Calculated properties

DFT-PBE gives copper indium sulfide (P3m1, no. 156) a cell length a of 3.948 Å, a lattice constant c of 6.512 Å, a D_calc of 4.582 g/cm3, a mean nearest-neighbour distance of 2.377 Å and a closest atom–atom distance of 2.329 Å. Experiment gives CuInS2 (chalcopyrite, I-42d) a density of 4.75 g/cm³. PBE+D3(BJ) predicts that Ga4S2SeTe (P3m1, no. 156) has a cell length a of 3.780 Å and a lattice constant c of 15.73 Å. DFT-PBEsol gives a substitutional Zr impurity at the Hf site (ZrHf) in t-hafnium oxide (on 1 of 8 sublattice sites) a cell length a of 3.557 Å, a lattice constant c of 5.137 Å, an average distance from the dopant site to its 4 nearest neighbors of 2.078 Å and a volume change per atom of 0.360 %. DFT-PBE gives B2 CoFe (Pm-3m) a cell length a of 2.845 Å, a D_calc of 8.277 g/cm3, a mean nearest-neighbour distance of 2.464 Å and a closest atom–atom distance of 2.464 Å. When it is measured, a = 2.86 Å (wairauite) and the density is 8.23 g/cm³ (wairauite, calculated from X-ray cell). DFT-r2SCAN predicts that Ti4Ge3Si5 (C2) has a cell length a of 4.870 Å, a lattice parameter b of 8.385 Å and a lattice constant c of 8.616 Å. DFT-r2SCAN predicts that tetragonal lanthanum dicarbide (I4/mmm, no. 139) has a cell length a of 3.948 Å and a lattice constant c of 6.571 Å. Measurements on it find a = 3.932, c = 6.574 Å (tetragonal CaC2-type, powder XRD). PBE+D3(BJ) gives beta-gallium selenide a cell length a of 3.771 Å and a lattice constant c of 16.04 Å. In the lab, it shows a = 3.755, c = 15.94 Å (hexagonal). DFT-r2SCAN gives GeSb2Se2Te2 (R-3m, no. 166) a cell length a of 4.153 Å, a lattice constant c of 38.35 Å, a D_calc of 6.341 g/cm3, a mean nearest-neighbour distance of 2.906 Å and a closest atom–atom distance of 2.813 Å.